Hf4CoIr3Sb4 [P-43m] was studied in LAK, where its calculated band gap equals 1.46 eV.
hexagonal GeC3 [P-6m2] (at the lattice parameters of SiC3) was studied in HSE06 (remark: doubtful: the step to a band edge, which was taken from another method's bands, may not hold here), where its calculated band gap equals 0.00 eV.
dolomite CaMgC2O6 [R-3] ((0001) biaxial strain, ε = -1.2%) was studied in r2SCAN+rVV10, where its calculated band gap equals 5.76 eV.
tetragonal Sr2SnTiO6 [P4/mmm] was studied in PBEsol, where its calculated band gap equals 1.86 eV.
orthorhombic Ga2PCl [Pmn21] was studied in LDA, where its calculated band gap equals 0.21 eV.
An ultrathin sheet of antimony oxysulfide (uniaxial strain εyy = +1.2%, y in-plane and ⊥ shortest lattice vector) was studied in PBEsol+D3, where its calculated band gap equals 1.79 eV.
A sheet of Cu2SeTe was studied in PBEsol, where its calculated band gap equals 0.00 eV.
Within HSE06@PBE, anhydrite (calcium sulphate) [Cmcm] is found to have a calculated band gap of 8.13 eV.
Within PBE, AlIn2GaO6 [R3] is found to have a calculated band gap of 1.85 eV.
Within PBEsol, monoclinic Nb2TiVSe8 [C2/m] (+1.5% (001) biaxial strain, out-of-plane dimension fixed) is found to have a calculated band gap of 0.00 eV.
Within HSE03, cubic lead hafnium oxide is found to have a calculated band gap of 3.34 eV. As measured, PbHfO3 (perovskite, Pbam) has a band gap of 3.4 eV (optical measurement).
monoclinic InAlS3 [Cm] was studied in HSE06@PBE, where its calculated band gap equals 2.43 eV.
An ultrathin sheet of WMoSe4 was studied in PBEsol, where its calculated band gap equals 1.55 eV.
Within r²SCAN, InAlGa2As2P2 [Pm] is found to have a calculated band gap of 1.29 eV.
Within GW (G₀W₀@PBE), cubic barium titanium oxide [Pm-3m] (at a pressure of 3 GPa) is found to have a calculated band gap of 3.08 eV. Measurements on BaTiO3 (Pm-3m) at ambient pressure find a band gap of 3.41 eV (thermal gap from high-temperature equilibrium conductivity (above 600 C), conductivity minimum vs PO2).
tetragonal Ba2AlSbO6 [P4/mmm] was studied in r²SCAN, where its calculated band gap equals 1.01 eV.